Computed values

* Sr2HfSnO6 (No. 123): vdW-DF-cx (remark: doubtful: it includes the strain energy of another functional's geometry) enthalpy of formation -3.10 eV atom⁻¹
* CdZnHf4O10 (No. 38): LAK (remark: doubtful: it includes the strain energy of another functional's geometry) enthalpy of formation -3.32 eV atom⁻¹
* SnWO5 (Pmm2): CHGNet 0.3.0 (machine-learned potential) (remark: doubtful) volume 13.2 Å^3/atom
* AgAlSi2N4 (No. 82): PET-OMAD-S+D3(BJ) (machine-learned potential) enthalpy of formation -0.97 eV atom⁻¹
* La3ScO6 (No. 8), on the lattice of La3YO6: PBE calculated bandgap 3.63 eV
* Al3BP2As2 (No. 25): LDA volume 18.7 Å^3/atom
* MnPb (Pm-3m): PBEsol near-Fermi-level density of states (DOS, window half-width ≈ 0.2 eV) 1.202 states/eV per atom, spin polarisation of the electronic states near the Fermi level -67.27 %, largest single-site spin moment (m_max) 3.691 Bohr magnetons
* Pb2SSe (P4/mmm): LDA volume 26.4 Å^3/atom
* Li2TiTeO6 (No. 146), on the lattice of Li2ZrTeO6: PBEsol electron band mass 0.92 m0
* ordered In0.8Ga0.2Sb (No. 160), at 1.5 GPa: PBE lattice constant a 4.579 Å, unit-cell parameter c 56.12 Å, ρ_calc 5.561 g/cm^3, mean nearest-neighbour distance 2.784 Å, distance from antimony to the closest atom in its first coordination shell 2.672 Å, distance from antimony to the furthest atom in its first coordination sphere 2.839 Å
* Zn4ZrP2As2 (No. 123), +2% biaxial strain in the (001) plane: PBE near-Fermi-level density of states (DOS, window half-width ≈ 0.2 eV) 0.157 states/eV per atom
* Na6CdBr8 (No. 225): PBEsol K_0 18 GPa
* hcp Co (P63/mmc): PET-OMat-S (machine-learned potential) single-crystal elastic constant C44 80.29 GPa, Hill-averaged Poisson ratio 0.244, polycrystalline P-wave velocity 5.505 km s⁻¹, aggregate shear-wave velocity V_S 3.206 km s⁻¹, elastic-constant Debye temperature T_D 479.1 K [expt.: C44 = 76 GPa (hexagonal, 298 K), Poisson's ratio = 0.31 (polycrystal, 295 K), longitudinal speed of sound = 5.73 km/s (polycrystal), transverse speed of sound = 3.04 km/s (polycrystal), Debye temperature = 380 K (hcp, 293 K, calorimetric)]
* spinel tin nitride, at 12 GPa: GLLB-SC calculated bandgap 2.11 eV [expt.: Sn3N4 (Fd-3m) at ambient pressure: band gap = 1.6 eV (powder, soft X-ray absorption and emission spectroscopy)]
* W2IrPt (No. 25): revTPSS volume 14.8 Å^3/atom
* rock salt mercury sulfide (No. 225), at 2 GPa: PBEsol+D3(BJ)+SOC near-Fermi-level density of states (DOS, window half-width ≈ 0.2 eV) 0.428 states/eV per atom, mean Fermi velocity ⟨v_F⟩ 6.263 10⁵ m/s
* FePt2Ni9 (No. 65), +3% biaxial strain in the (001) plane: SevenNet-0 (machine-learned potential) E_strain 8.739 meV atom⁻¹, average in-plane normal stress (+ tensile, − compressive) 3.479 GPa
* Ti2WCoSi4 (No. 6): MACE-MPA-0 (machine-learned potential) K_0 166 GPa
* RuNbMo2O10 (No. 99): optB88-vdW near-Fermi-level density of states (DOS, window half-width ≈ 0.4 eV) 0.305 states/eV per atom
* ordered Hf0.5Zr0.5N (No. 43): PBE near-Fermi-level density of states (DOS, window half-width ≈ 0.4 eV) 0.264 states/eV per atom, total energy with respect to the P-6m2-ordered phase 0.723 meV atom⁻¹
* scandium(III) telluride (Sc2Te3), ultrathin sheet, -1% uniaxial strain along a shortest lattice vector: PBE ionization potential 5.24 eV
* ordered Si3.5Ge0.5C3 (No. 160): rev-vdW-DF2 near-Fermi-level density of states (DOS, window half-width ≈ 0.4 eV) 0.127 states/eV per atom
* LuFeCrO4 (R3m), +3.6% uniaxial strain along [0001]: PBE volume 12.5 Å^3/atom
* Sr6CN2S (P4/mmm): r2SCAN hole eff. mass (directional harmonic avg.) 0.251 m0